Simulation summary

compound	space group	system	theory	result	measured
Pt$_{2}$SSe$_{2}$Te	P2$_{1}$	selenium-site phosphorus (P$_\text{Se}$) (next to 2 Pt and 1 Te), 25% P substitution	r²SCAN+rVV10	a-axis length 5.803 Å; lattice parameter b 7.631 Å; lattice parameter c 5.893 Å; mean distance between the dopant and its 3 nearest neighbours 2.373 Å; ΔV/V (per-atom volumes) -8.920 %	-
niobium(II) sulfide	P3m1	niobium-site hafnium (Hf$_\text{Nb}$), on 1 of 18 sublattice sites	DFT (r2SCAN)	a-axis length 3.306 Å; lattice parameter c 3.319 Å; mean distance between the dopant and its 6 nearest neighbours 2.542 Å; ΔV/V (per-atom volumes) 0.534 %	-
Ta$_{5}$Ti$_{3}$C$_{8}$	R3m	carbon-site phosphorus (P$_\text{C}$) (site 2 of 8), 12.5% P substitution	DFT (r2SCAN)	a-axis length 3.160 Å; lattice parameter c 63.19 Å; mean distance between the dopant and its 6 nearest neighbours 2.558 Å; ΔV/V (per-atom volumes) 5.647 %	-
Ta$_{2}$NbV$_{2}$N$_{5}$	P3m1	vanadium-site molybdenum (Mo$_\text{V}$) (site 1 of 2), on 1 of 8 sublattice sites	DFT (r2SCAN)	a-axis length 2.880 Å; lattice parameter c 13.96 Å; mean distance between the dopant and its 6 nearest neighbours 2.137 Å; ΔV/V (per-atom volumes) 0.679 %	-
Sn$_{4}$GeS$_{4}$Se$_{6}$	P3m1	tin-site silicon (Si$_\text{Sn}$) (site 2 of 4), on 1 of 12 sublattice sites	r²SCAN+D3(BJ)	a-axis length 3.692 Å; lattice parameter c 30.44 Å; mean distance between the dopant and its 6 nearest neighbours 2.491 Å; ΔV/V (per-atom volumes) -1.237 %	-
SrPtPd$_{2}$As	C2/m	-	DFT (r2SCAN)	a-axis length 8.420 Å; lattice parameter b 8.421 Å; lattice parameter c 5.524 Å	-
Y$_{2}$Cu$_{4}$GaAl$_{3}$	C222	-	DFT (r2SCAN)	a-axis length 5.793 Å; lattice parameter b 5.822 Å; lattice parameter c 10.09 Å	-
LaPt$_{3}$Al$_{2}$	P6/mmm	aluminum-site lead (Pb$_\text{Al}$), on 1 of 12 sublattice sites	DFT (r2SCAN)	a-axis length 5.657 Å; lattice parameter c 4.006 Å; mean distance between the dopant and its 6 nearest neighbours 2.743 Å; ΔV/V (per-atom volumes) 1.986 %	-
YAl$_{3}$C$_{3}$	P6$_{3}$/mmc	aluminum-site lead (Pb$_\text{Al}$) (3-fold site), on 1 of 18 sublattice sites	DFT (r2SCAN)	a-axis length 3.449 Å; lattice parameter c 17.34 Å; mean distance between the dopant and its 3 nearest neighbours 2.174 Å; ΔV/V (per-atom volumes) 2.215 %	-
In$_{2}$GaP$_{3}$	P2$_{1}$	-	DFT (r2SCAN)	a-axis length 5.766 Å; lattice parameter b 5.745 Å; lattice parameter c 9.076 Å	-
Y$_{2}$HfRh$_{2}$	P4/mbm	-	DFT (r2SCAN)	a-axis length 7.029 Å; lattice parameter c 4.366 Å	-
alpha-cristobalite germanium(IV) oxide	-	germanium-site iron (Fe$_\text{Ge}$), on 1 of 8 sublattice sites	DFT (r2SCAN)	a-axis length 4.984 Å; lattice parameter c 7.171 Å; mean distance between the dopant and its 4 nearest neighbours 1.771 Å; ΔV/V (per-atom volumes) 0.603 %	-
Ca$_{3}$LaZn$_{8}$	P3	-	DFT (r2SCAN)	a-axis length 5.605 Å; lattice parameter c 8.772 Å	-
potassium bismuthate	Pn$\bar{3}$	-	DFT (r2SCAN)	a-axis length 10.04 Å	a = 10.016 Å (KSbO3 type)
Cd$_{3}$Zn$_{3}$SeTe$_{5}$	P1	cadmium-site indium (In$_\text{Cd}$) (site 2 of 3), on 1 of 6 sublattice sites	DFT (r2SCAN)	a-axis length 4.431 Å; lattice parameter b 7.755 Å; lattice parameter c 11.72 Å; mean distance between the dopant and its 4 nearest neighbours 2.883 Å; ΔV/V (per-atom volumes) 1.000 %	-
Ga2Al2AsSb3	Pm	S substituting for As (next to 1 Al and 3 Ga), 1 in 4	DFT (r2SCAN)	a-axis length 8.601 Å; lattice parameter b 4.306 Å; lattice parameter c 11.91 Å; mean distance between the dopant and its 4 nearest neighbours 2.515 Å; ΔV/V (per-atom volumes) 0.096 %	-
Fe$_{3}$B$_{2}$	P4/mbm	iron-site manganese (Mn$_\text{Fe}$) (4-fold site), on 1 of 24 sublattice sites	DFT (r2SCAN)	a-axis length 5.531 Å; lattice parameter c 2.898 Å; mean distance between the dopant and its 4 nearest neighbours 2.220 Å; ΔV/V (per-atom volumes) 0.290 %	-
Na$_{2}$CaGeBr$_{6}$	R3	bromine-site selenium (Se$_\text{Br}$) (site 1 of 2), on 1 of 18 sublattice sites	hybrid DFT (HSE06)	a-axis length 7.337 Å; lattice parameter c 19.67 Å; mean distance between the dopant and its 4 nearest neighbours 2.813 Å; ΔV/V (per-atom volumes) -0.667 %	-
Ag$_{7}$In	Fm$\bar{3}$m	indium-site lead (Pb$_\text{In}$), on 1 of 4 sublattice sites	DFT (r2SCAN)	a-axis length 8.319 Å; mean distance between the dopant and its 12 nearest neighbours 2.986 Å; ΔV/V (per-atom volumes) 1.103 %	-
MgCoO3	R-3	-	DFT (r2SCAN)	a-axis length 4.882 Å; lattice parameter c 13.52 Å	-
Sc3GaAl2N6	Cm	-	DFT (r2SCAN)	a-axis length 11.39 Å; lattice parameter b 3.357 Å; lattice parameter c 7.697 Å; β (conventional cell) 96.48 degrees	-
Sc6S5	C2/m	-	DFT (r2SCAN)	a-axis length 6.313 Å; lattice parameter b 10.91 Å; lattice parameter c 6.321 Å; mass per unit volume 3.478 g cm⁻³; ⟨d$_{NN}$⟩ 2.541 Å; β (conventional cell) 109.5 degrees	-
silicon(IV) oxide	P6$_{3}$22	-	hybrid DFT (HSE06)	a-axis length 5.079 Å; lattice parameter c 8.555 Å	a = 5.05, c = 8.25 Å (tridymite, hexagonal P6322, high-temperature form, exists 350-465 C)
barium metaniobate	Pbam	oxygen-site germanium (Ge$_\text{O}$) (site 2 of 3), on 1 of 24 sublattice sites	hybrid DFT (HSE06)	a-axis length 6.018 Å; lattice parameter b 11.13 Å; lattice parameter c 4.035 Å; mean distance between the dopant and its 2 nearest neighbours 2.213 Å; ΔV/V (per-atom volumes) 8.649 %	-
Sr2CrN3	P-1	-	DFT (r2SCAN)	a-axis length 5.716 Å; lattice parameter b 5.952 Å; lattice parameter c 6.644 Å	a = 5.718, b = 5.954, c = 6.659 Å (single crystal, 173 K, single-crystal X-ray diffraction, on the paper's own axes)
Pd$_{6}$Cu$_{2}$B	Fm$\bar{3}$m	palladium-site nickel (Ni$_\text{Pd}$), on 1 of 24 sublattice sites	DFT (r2SCAN)	a-axis length 7.891 Å; average distance from the dopant atom to the nearest neighboring atom 1.920 Å; ΔV/V (per-atom volumes) -0.961 %	-
SrRhO$_{6}$At	P312	-	hybrid DFT (HSE06)	a-axis length 5.296 Å; lattice parameter c 5.428 Å; mass per unit volume 6.253 g cm⁻³; ⟨d$_{NN}$⟩ 2.063 Å; min. internuclear distance 2.003 Å	-
CsBiNb2O7	No. 26	F atom occupying an O lattice site (site 4 of 4), on 1 of 28 sublattice sites	DFT (r2SCAN)	a-axis length 11.54 Å; lattice parameter b 5.445 Å; lattice parameter c 5.529 Å; mean distance between the dopant and its 2 nearest neighbours 2.137 Å; ΔV/V (per-atom volumes) 1.129 %	-
Hf$_{5}$Ge$_{3}$	P6$_{3}$/mcm	hafnium-site tungsten (W$_\text{Hf}$) (8-fold site), on 1 of 20 sublattice sites	DFT (r2SCAN)	a-axis length 7.931 Å; lattice parameter c 5.503 Å; mean distance between the dopant and its 8 nearest neighbours 2.756 Å; ΔV/V (per-atom volumes) -1.184 %	-
BaCu$_{2}$InS$_{4}$	I$\bar{4}$2m	-	DFT (r2SCAN)	a-axis length 6.542 Å; lattice parameter c 8.330 Å; mass per unit volume 4.727 g cm⁻³; ⟨d$_{NN}$⟩ 2.501 Å; average bond length from S to its 3 closest atoms 2.429 Å	-
Zr$_{4}$CoNi$_{3}$	Pmm2	zirconium-site yttrium (Y$_\text{Zr}$) (next to 4 Co and 3 Ni), on 1 of 16 sublattice sites	DFT (r2SCAN)	a-axis length 3.273 Å; lattice parameter b 4.080 Å; lattice parameter c 9.922 Å; mean distance between the dopant and its 7 nearest neighbours 2.799 Å; ΔV/V (per-atom volumes) 1.090 %	-
TiPd$_{2}$	I4/mmm	titanium-site tin (Sn$_\text{Ti}$), on 1 of 9 sublattice sites	DFT (r2SCAN)	a-axis length 3.254 Å; lattice parameter c 8.713 Å; mean distance between the dopant and its 14 nearest neighbours 2.926 Å; ΔV/V (per-atom volumes) 1.004 %	-